Calculated properties

With r2SCAN meta-GGA, we obtain for Sc3Ti2N4 in C2/m a volume per atom of 11.9 Å³/atom. Calculations on Li2Cu3 in P-1 with r2SCAN meta-GGA yield a volume per atom of 13.2 Å³/atom. Calculations on pyrite-type ZnSe2 with r²SCAN+rVV10 yield a volume per atom of 20.6 Å³/atom. Calculations on CrB-type ZrPd with r2SCAN meta-GGA yield a volume per atom of 19.0 Å³/atom. With HSE06 hybrid DFT, we obtain for Mg2BPN4 in Pmn21 a volume per atom of 9.3 Å³/atom. With r2SCAN meta-GGA, we obtain for ThScSn in I4/mmm a volume per atom of 28.0 Å³/atom. With r2SCAN meta-GGA, we obtain for Y3SiO in Pnma a volume per atom of 20.8 Å³/atom. With r2SCAN meta-GGA, we obtain for LuMoO4 in P-1 a volume per atom of 12.5 Å³/atom. With r2SCAN meta-GGA, we obtain for MgHg3In2 in P-6m2 a volume per atom of 24.3 Å³/atom. With r2SCAN meta-GGA, we obtain for Ag2ZnIn2S5 in C2221 a volume per atom of 23.5 Å³/atom. With r²SCAN+rVV10, we obtain for LiHf3Se6 in P-31m a volume per atom of 23.2 Å³/atom. With r²SCAN+D4, we obtain for Pt5Ag7 in P-3m1 a volume per atom of 16.0 Å³/atom. Calculations on cubic double perovskite Ba2ZnUO6 with r²SCAN+U yield a volume per atom of 14.8 Å³/atom. With r2SCAN meta-GGA, we obtain for ThCo3 in R-3m a volume per atom of 15.1 Å³/atom. Calculations on Ti3P in P42/n with r2SCAN meta-GGA yield a volume per atom of 15.4 Å³/atom. With HSE06+D3, we obtain for chalcopyrite LiAlTe2 a volume per atom of 28.0 Å³/atom. Calculations on Cu4TiSe4 in P-43m with r2SCAN meta-GGA yield a volume per atom of 19.7 Å³/atom. Calculations on MnPtF6 in R-3 with r2SCAN meta-GGA yield a volume per atom of 13.3 Å³/atom. Measurements on MnPtF6 (R-3) find a volume of 13.30 Å³/atom (diffraction). With r²SCAN+rVV10, we obtain for Bi2Ta3S6 in P63/mcm a volume per atom of 22.4 Å³/atom. Calculations on trirutile Li2TiF6 with HSE06 hybrid DFT yield a volume per atom of 10.8 Å³/atom. In the lab, Li2TiF6 (P42/mnm) shows a volume of 10.64 Å³/atom (diffraction). Calculations on CaAs in P-62m with r2SCAN meta-GGA yield a volume per atom of 26.4 Å³/atom. Measurements on CaAs (P-62m) find a volume of 26.39 Å³/atom (diffraction). Calculations on Mn2Fe3Al4 in I4/mmm (no spin) with r2SCAN meta-GGA yield a volume per atom of 11.4 Å³/atom. With r²SCAN+U, we obtain for AgTiF6 in P-1 a volume per atom of 13.9 Å³/atom. Experiment gives it a volume of 14.10 Å³/atom (diffraction). With r2SCAN meta-GGA, we obtain for La3Pd2Sn3 in Cmcm a volume per atom of 26.6 Å³/atom. Calculations on KLiZn3O4 in Cm with r2SCAN meta-GGA yield a volume per atom of 12.2 Å³/atom. Calculations on Tb5SbTe5 in C2/m with r²SCAN+rVV10 yield a volume per atom of 31.5 Å³/atom. Calculations on CaCdSi2P4 in I-4 with r2SCAN meta-GGA yield a volume per atom of 21.9 Å³/atom. With HSE06 hybrid DFT, we obtain for Mg2NbN3 in P21/c a volume per atom of 10.4 Å³/atom. Calculations on Rb2Mg2Te3 in C2/c with r²SCAN+rVV10 yield a volume per atom of 37.4 Å³/atom. With r²SCAN+rVV10, we obtain for BaSnSb2 in Pnma a volume per atom of 35.0 Å³/atom. With r2SCAN meta-GGA, we obtain for TiNi6Zn in P4/mmm a volume per atom of 11.2 Å³/atom. With r²SCAN+U, we obtain for Ni4(PO4)3 in P21/c a volume per atom of 10.7 Å³/atom.